Simulation summary

| Compound | Space group | measured | Theory | Static permittivity |
|---|---|---|---|---|
| CaPa2N4 | Pnma | - | r²SCAN | 37.4 |
| GeIBr | Pnma | - | r2SCAN+rVV10 | 17.9 |
| NbOI2Cl | C2 | - | r2SCAN+rVV10 | 10.3 |
| BiPaO4 | P4/nmm | - | r²SCAN | 39.8 |
| ScGa2AsO6 | P-3 | - | r2SCAN+D4 | 11.1 |
| La3CuSnS7 | P63 | - | r²SCAN | 16.3 |
| β-uranyl sulphate | - | - | r²SCAN | 8.7 |
| Rb3AgO | Pm-3m | - | r²SCAN | 15.3 |
| YBiMoO6 | Pca21 | - | r²SCAN | 21.3 |
| CsClF4 | C2/m | - | HSE06 | 10.0 |
| Nd3AgSiSe7 | P63 | - | r2SCAN+rVV10 | 15.3 |
| Sr(N3)2 | I4/mcm | Sr(N3)2 (Fddd): static permittivity 8.3 | r²SCAN | 6.8 |
| NaSr3TaO6 | R-3c | - | r²SCAN | 16.3 |
| CdAs2 (cadmium diarsenide) | I4122 | static permittivity 17 (in the basal plane, 295 K, far-infrared reflectivity) | r2SCAN+rVV10 | 17.7 |
| stillwellite-type strontium borophosphate | - | - | r2SCAN+rVV10 | 7.7 |
| BAsO3 | P21 | - | r²SCAN | 4.6 |